Formula  Symmetry  System  Theory  Remark  Average volume per atom [Å³ per atom]  measured
W3MoS6Se2  Cm  +0.8% uniaxial deformation along [001]  PBE+D3(BJ)  -  18.1  -
HfGeSi4N8  R3m  (10-10) biaxial strain, ε = -3%  LDA  -  8.9  -
Al2GaScN4  P-42m  -  GGA-PBE  -  12.0  -
Cd4AgAuLi2  R3m  -  rSCAN  -  18.3  -
ZnCoO3  R-3  -1% uniaxial deformation along [0001]  GGA-PBEsol  -  9.3  -
MoTi3Si8  C222  -  GGA-PBEsol  -  13.7  -
SrLi2  Fd-3m  -  r²SCAN  -  33.3  -
FeCuK2Br6  P4/mmm  -  AM05  -  27.6  -
Fe4CrB2Si  I4/mcm  -  MACE-MPA-0 (machine-learned potential)  -  9.6  -
Na4RuPtSb4  C2/m  -  r²SCAN  -  25.3  -
Te (tellurium)  C2/m  -  GGA-PBEsol  -  31.1  Te (P3121): volume = 33.94 Å³/atom (diffraction)
Al2NP  R3m  -  PET-OMAD-S (machine-learned potential)  -  14.9  -
MgBaSeTe  R3m  -  SevenNet-l3i5+D3(BJ) (machine-learned potential)  -  29.7  -
MoTi3Si3Ge  Pm  -  GGA-PBEsol  doubtful: it relaxed to a cell whose proportions differ from the given one's by over 8%  14.5  -
Sn3HfO8  Pmmm  -  PET-MAD-S 1.6 (machine-learned potential)  -  12.2  -
Co4GeSi3  R3  +2% uniaxial deformation along [11-20]  r²SCAN  -  11.0  -